{"compound": "L12-ordered IrMn3", "method": "RPBE", "local spin moment on Mn [Bohr magnetons]": 2.94, "measured": "ordered moment = 2.6 μB (L12 (AuCu3 type), for Mn)"}
{"compound": "L12 CrPt3", "space_group": "Pm-3m", "method": "OFR2", "unit-cell parameter a [Å]": 3.873, "measured": "a = 3.874 Å (quoted Cr-Cr distance along the cube edge)"}
{"compound": "Magnéli phase V4O7", "method": "revTPSS", "local spin moment on V [Bohr magnetons]": 1.24}
{"compound": "Sn2Ga2S5", "space_group": "Pna21, #33", "method": "LAK", "unit-cell parameter a [Å]": 12.840, "unit-cell edge length b [Å]": 6.440, "length of lattice vector c [Å]": 11.185, "measured": "a = 12.41, b = 6.22, c = 10.88 Å (diffraction, on the paper's own axes)"}
{"compound": "CoCO3", "space_group": "R-3c, #167", "method": "HSE06", "local spin moment on Co [Bohr magnetons]": 2.66}
{"compound": "Cr2ZnO4", "space_group": "Fd-3m, #227", "system": "based on the r²SCAN + U crystal structure", "method": "PBEsol with its own U and V", "local spin moment on Cr [Bohr magnetons]": 2.49}
{"compound": "MgO", "method": "HSE06", "ωTO(Γ) [cm-1]": 393, "measured": "zone-centre TO phonon = 403 cm⁻¹ (infrared absorption maximum)"}
{"compound": "Be4B", "space_group": "P4/nmm, #129", "method": "BEEF-vdW", "elastic stiffness coefficient c33 [GPa]": 300, "elastic stiffness coefficient c44 [GPa]": 183, "elastic stiffness coefficient c66 [GPa]": 108}
{"compound": "spinel Cr2ZnS4", "method": "HSE06+D3", "remark": "D3 may have made this false", "calculated minimum direct band gap [eV]": 1.77}
{"compound": "CuAl2-type FeGe2", "method": "vdW-DF3-opt2", "mean atomic volume [Å^3/atom]": 14.1}
{"compound": "NiCeC2", "space_group": "Amm2, #38", "method": "RPBE", "elastic stiffness coefficient c33 [GPa]": 215, "elastic stiffness coefficient c44 [GPa]": 100, "elastic stiffness coefficient c66 [GPa]": 61.7}
{"compound": "NiLuSi3", "space_group": "Cmmm, #65", "method": "r2SCAN+D3", "formation energy per atom [eV/atom]": -0.71}
{"compound": "zircon VGdO4", "method": "vdW-DF-cx", "K0 [GPa]": 131, "measured": "bulk modulus = 114.6 GPa (powder, ultrasonic measurements)"}
{"compound": "L21 GaVNi2", "method": "B3LYP", "local spin moment on Ni [Bohr magnetons]": 0.07, "local spin moment on V [Bohr magnetons]": 0.41}
{"compound": "rock-salt YbTe", "method": "r2SCAN0", "formation energy per atom [eV/atom]": -2.02}
{"compound": "spinel In2CdO4", "method": "r2SCAN+rVV10", "unit-cell parameter a [Å]": 9.172, "measured": "a = 9.167 Å (spinel)"}
{"compound": "beta-GaS", "space_group": "P63/mmc, #194", "method": "HSEsol", "polycrystalline shear modulus G [GPa]": 15.8, "tensile modulus (isotropic) [GPa]": 38.6, "isotropic transverse contraction ratio": 0.218, "elastic stiffness coefficient c11 [GPa]": 120, "elastic stiffness coefficient c12 [GPa]": 29.9, "elastic stiffness coefficient c13 [GPa]": 3.5, "measured": "C11 = 157 GPa (β, single crystal, Brillouin scattering), C12 = 33.4 GPa (Brillouin scattering by Polian et al.), C13 = 14.3 GPa (single crystal)"}
{"compound": "Mn2SiO4", "space_group": "Pnma", "method": "BLYP", "elastic stiffness coefficient c33 [GPa]": 218, "elastic stiffness coefficient c44 [GPa]": 33.8, "elastic stiffness coefficient c66 [GPa]": 3.6}
{"compound": "monoclinic TlGaSe2", "space_group": "C2/c", "method": "OFR2", "unit-cell parameter a [Å]": 10.742, "unit-cell edge length b [Å]": 10.732, "length of lattice vector c [Å]": 15.578, "β angle [degrees]": 100.48, "measured": "a = 10.772, b = 10.771, c = 15.636 Å (monoclinic layered, literature crystal structure, on the paper's own axes)"}
{"compound": "tetragonal AuCsCl3 perovskite", "method": "B3LYP", "mean atomic volume [Å^3/atom]": 35.4, "measured": "volume = 30.49 Å³/atom (diffraction)"}
{"compound": "hexagonal WC", "space_group": "P-6m2, #187", "method": "AM05", "K0 [GPa]": 415, "measured": "bulk modulus = 384 GPa (WC type)"}
{"compound": "L21 GaNbNi2", "method": "r2SCAN+D4", "unit-cell parameter a [Å]": 5.919, "measured": "a = 5.958 Å (Cu2MnAl type)"}
{"compound": "BiAgP2S6", "space_group": "P-1, #2", "method": "HSE06", "remark": "it relaxed far from the starting structure", "formation energy per atom [eV/atom]": -0.31}
{"compound": "witherite (BaCO3)", "space_group": "Pnma, #62", "method": "rev-vdW-DF2", "unit-cell parameter a [Å]": 6.350, "unit-cell edge length b [Å]": 5.338, "length of lattice vector c [Å]": 8.923, "measured": "a = 6.428, b = 5.316, c = 8.892 Å (diffraction, on the paper's own axes)"}